Simulation summary

Crystal, Space group, Case, Theory, Volume [Å³ per atom], measured
rhombohedral Mg3CdSe2Te2, R3m, -, MACE-MPA-0 (machine-learned potential), 31.4, -
Ba2MgMoO6, P4/mmm, P4/mmm order with 67% unlike pairs, r²SCAN, 13.5, -
Hf2SnGeO8, Immm, -, r²SCAN, 11.6, -
ZnC2N2S2, C2/c, -, r²SCAN, 17.8, -
triclinic SnHg2GeSb3P, P1, -, MACE-MPA-0 (machine-learned potential), 31.5, -
tetragonal SnEuSeTe, I-4m2, -, MACE-MPA-0 (machine-learned potential), 31.6, -
rhombohedral NbTi3C2N2, R-3m, -, PET-MAD-S 1.6 (machine-learned potential), 10.2, -
cubic manganese germanide Mn3Ge, Pm-3m, -, PBEsol, 11.6, -
tetragonal In3NaSb2Te2, P-4m2, -, SCAN+rVV10, 36.1, -
orthorhombic tin aluminum oxide SnAl2O4, Cmcm, -, SevenNet-l3i5+D3(BJ) (machine-learned potential), 10.5, -
Cd2Zn6SeSTe6, Cm, -, r²SCAN, 28.2, -
monoclinic La-Cu-Cd compound La3Cu2Cd4, C2/m, -, HSE06, 25.3, -
monoclinic C22H18N4O6S2, P21/c, +1.5% axial strain in the [100] direction, r²SCAN+D3(BJ)-ATM, 10.0, "unstrained C22H18N4O6S2 (P21/c): volume = 9.99 Å³/atom (123 K, diffraction)"
tetragonal Mn-Fe compound MnFe3, P4/mmm, -, r²SCAN, 11.5, -
monoclinic Co-Pd-Ni compound CoPdNi4, C2/m, +3% axial strain in the [100] direction, r²SCAN, 11.5, -
rhombohedral barium bismuth aluminum oxide BaBi2Al2O7, R32, -, HSE06, 17.8, -
rhombohedral Ti3Te2Se, R32, -, PET-OMat-S (machine-learned potential), 20.1, -
Si2CGe, Pmc21, -1% biaxial strain in the (100) plane, AM05, 14.9, -
monoclinic barium scandium silver selenide BaScAgSe3, P21/m, (001)-plane biaxial strain: +1.6%, PET-OMat-S (machine-learned potential), 27.0, -
YGaGe, P63/mmc, -, r²SCAN+SOC, 20.5, -
Zn7Cu, Fmmm, -, r²SCAN, 13.7, -
trigonal ZnCd5S3Se3, P3m1, (10-10)-plane biaxial strain: -0.75%, r²SCAN, 26.0, -
orthorhombic Fe-Co-Al-Ga compound Fe2CoAl2Ga2, Fmmm, -, r²SCAN, 12.8, -
SrLa2Se2F4, I4/mmm, -, r²SCAN, 19.1, -